Computed values

- BaV2O6·H2O in P212121, #19: HSE06 cell length a 7.397 Å, lattice parameter b 9.003 Å, cell length c 10.120 Å
- PbF2 in Fm-3m: vdW-DF-cx longitudinal sound velocity 3.64 km/s, transverse sound velocity 1.72 km/s, Debye temperature TD 222 K; vs experiment: longitudinal speed of sound 3.407 km/s (fluorite, single crystal, 298 K, Hill average of single-crystal constants, resonance), transverse speed of sound 1.72 km/s (fluorite, polycrystal), Debye temperature 219 K (cubic)
- wurtzite GaN in P63mc, #186, r2SCAN-optimized structure: an optimally tuned hybrid with spin-orbit coupling calculated E_gap 3.48 eV; vs experiment: band gap 3.5 eV (wurtzite)
- ZrB12 in Fm-3m, #225: r2SCAN+D3 bulk elastic modulus 243 GPa; vs experiment: bulk modulus 234 GPa (from elastic constants measured at low temperature)
- Au2Ti in I4/mmm, #139: optB88-vdW V/N 17.2 Å³ per atom; vs experiment: volume 16.74 Å³/atom (diffraction)
- CoP in Pnma: PBEsol C33 357 GPa, C44 127 GPa, C66 132 GPa
- RbPb2Cl5 in P21/c: vdW-DF3-opt2 cell length a 8.969 Å, lattice parameter b 7.938 Å, cell length c 12.469 Å, lattice angle β 90.20 degrees
- Ta2Tl4S11 in P-1, #2: PBE ΔEf -0.58 eV atom⁻¹
- In2Ba2Se5 in Pbca, #61: r2SCAN0 calculated E_gap 3.37 eV
- Os2La in P63/mmc, #194: PBE cell length a 5.379 Å, cell length c 9.281 Å; vs experiment: a = 5.419, c = 9.083 Å (MgZn2 type (C14))
- WOF4 in P-1, #2: PBE+U (remark: it relaxed far from the starting structure) V/N 20.1 Å³ per atom; vs experiment: WOF4 (C2/m): volume 14.86 Å³/atom (diffraction)
- Ti4Ni2O in Fd-3m: revTPSS V/N 12.6 Å³ per atom; vs experiment: volume 12.98 Å³/atom (diffraction)